Simulation summary

formula & symmetry & system & theory & remark & result & expt. \\
\hline
Al5In3P6As2 & C2 & - & PBE+rVV10L & doubtful: it includes the strain energy of another functional's geometry & formation energy -0.4 eV/atom & - \\
tetragonal ZrO$_2$ (zirconium oxide) & P4$_2$/nmc & (100) facet, 9.1 Å film & HSE06 & - & theoretical band gap 4.3 eV & bulk ZrO2 (tetragonal, P42/nmc): band gap = 5.8 eV \\
orthorhombic GeMo$_2$Si$_3$ & Amm2 & - & PET-MAD-S 1.6 (machine-learned potential) & without LO-TO splitting & highest optical phonon frequency at Γ 397 cm⁻¹ & - \\
orthorhombic Ag$_2$BaS$_4$Sn(001) slab & I222 & 4.2 Å film & PBE & - & theoretical min. direct gap 1.942 eV & - \\
trigonal As$_2$GaIn(11$\bar{2}$0) slab & P3m1 & 4.1 Å film & HSE06 & - & theoretical band gap 2.4 eV & bulk Ga0.5In0.5As (alloy, F-43m): band gap = 0.75 eV \\
trigonal TiW$_2$(11$\bar{2}$0) slab & P$\bar{3}$m1 & 6.7 Å film & PBE & - & E$_{vac}$ − E$_F$ 4.7 eV & - \\
orthorhombic BaTe$_6$Zr & Amm2 & neutral interstitial Te, 32-atom cell, from the pure elements & LDA & doubtful: it includes the strain energy of another functional's geometry & formation energy E$_f$ 1.1 eV & - \\
CdZnSSe & P3m1 & (11-20) surface, 8.2 Å film & PBE & - & E$_{vac}$ − E$_{VBM}$ 6.0 eV & - \\
tetragonal BaO$_6$SnSrTi(100) slab & I$\bar{4}$ & 8.5 Å film & PBEsol & - & theoretical min. direct gap 2.407 eV & - \\
α′-Ag$_3$In & Pm$\bar{3}$m & Au on the Ag site, 1 in 24 & r2SCAN & - & length of lattice vector a 4.186 angstrom; mean dopant-site bond length (CN = 12) 2.963 angstrom; volume change per atom 0.050 % & - \\
BeNi & Pm-3m & (110) surface, 9.1 Å film & PBEsol & - & mean density of states in a window of roughly ±0.2 eV centred on E$_F$ 0.433 states/eV per atom & - \\
trigonal AgAlTe$_2$ (silver aluminum ditelluride) & P3m1 & (11$\bar{2}$0) facet, 8.8 Å film & PBEsol & - & E$_{vac}$ − E$_{VBM}$ 5.3 eV & - \\
NbMoAl10 & R-3 & - & rev-vdW-DF2 & - & mean density of states in a window of roughly ±0.4 eV centred on E$_F$ 0.229 states/eV per atom & - \\
NaTi2O4 & Fd-3m & - & GFN1-xTB (tight binding) & - & mean density of states in a window of roughly ±0.4 eV centred on E$_F$ 0.563 states/eV per atom & - \\
8H-zinc(II) sulfide & - & N on the S site (site 4 of 4), 12.5% N & PBEsol & - & net spin magnetization integrated over the cell 0.937 μB; highest spin moment of any atom 0.496 μB & - \\
monoclinic S$_6$SnTaZr & Cm & two-dimensional structure, 2 layers & PBE+D3(BJ) & - & mean density of states in a window of roughly ±0.2 eV centred on E$_F$ 0.242 states/eV per atom & - \\
Ge$_2$S$_3$Se & - & two-dimensional structure & PBEsol & - & length of lattice vector a 3.441 angstrom; b 5.946 angstrom; geometric thickness (center to center of the outermost atoms) 2.925 angstrom & - \\
monoclinic Nb$_2$Ta$_3$(001) slab & C2/m & 10.3 Å film & PBEsol & doubtful: it includes the strain energy of another functional's geometry & E$_{surf}$ 2.8 J/m² & - \\
In3GaP4 & Amm2 & Sn substituting for Ga, under -0.75% of biaxial strain in the (001) plane, 1 in 4 & PET-OMat-S (machine-learned potential) & - & ΔE$_{sub}$ 0.9 eV & - \\
hexagonal gallium mononitride(10$\bar{1}$0) slab & - & 8.3 Å film & PBE+D4 & - & CBM depth below vacuum 4.0 eV & electron affinity = 4.06 eV ((10-10) face, scanning tunnelling spectroscopy in vacuum) \\
monoclinic Bi$_4$SeTe$_5$ & Pm & two-dimensional structure, 1 layer & PBE+D3(BJ) & - & avg. NN distance r$_{NN}$ 3.027 angstrom; geometric thickness (center to center of the outermost atoms) 7.645 angstrom; length of lattice vector a 4.304 angstrom; b 7.456 angstrom & - \\
dhcp aluminium(0001) slab & P6$_3$/mmc & 4.7 Å film & EAM (force field) & - & E$_{surf}$ 0.9 J/m² & Al (Fm-3m): mean surface energy = 1.14 J/m² (at 23-32% of melting temperature, possibly oxidized surface, void annealing) \\
Co2Ni & P-3m1 & (0001) surface, 6.0 Å film & LDA & doubtful: it includes the strain energy of another functional's geometry & E$_{surf}$ 2.9 J/m² & - \\
Cu6BrF2I3 & P31m & - & LAK & doubtful: it includes the strain energy of another functional's geometry & formation energy -0.6 eV/atom & - \\
tetragonal SrHBr (strontium hydride bromide) & P4/nmm & (100) facet, 12.5 Å film & r2SCAN & - & E$_{surf}$ 0.5 J/m² & - \\
orthorhombic Al$_8$CdCu$_3$ & Cmmm & neutral Al vacancy (next to 6 Al, 1 Cd and 3 Cu), 24-atom cell, from the pure elements & PET-OMat-S (machine-learned potential) & - & formation energy E$_f$ 0.8 eV & - \\
Ga$_4$In$_4$S$_3$SeTe$_4$ & - & two-dimensional structure & LDA & doubtful & E$_{vac}$ − E$_{VBM}$ 5.6 eV & - \\
Sr4Sc2TaNbO12 & I4/mmm & - & PBEsol & - & formation energy -3.2 eV/atom & - \\
cubic Fe$_3$O$_4$ (ferrosoferric oxide) & Fd$\bar{3}$m & Ni on the Fe site (4-fold site), 1 in 12 & PBEsol & not the ground state & ΔE$_{sub}$ 0.4 eV & - \\
orthorhombic GeO$_4$Si(010) slab & Cmmm & 12.4 Å film & r2SCAN & doubtful: it includes the strain energy of another functional's geometry & E$_{surf}$ 1.3 J/m² & - \\
monoclinic CoIrSi$_2$ & P2$_1$ & - & r2SCAN & - & formation energy -0.5 eV/atom & - \\
zinc-blende cadmium(II) sulfide(110) slab & - & 6.2 Å film & PBEsol & - & CBM depth below vacuum 4.1 eV & CdS (P63mc): electron affinity = 4.5 eV (n-type) \\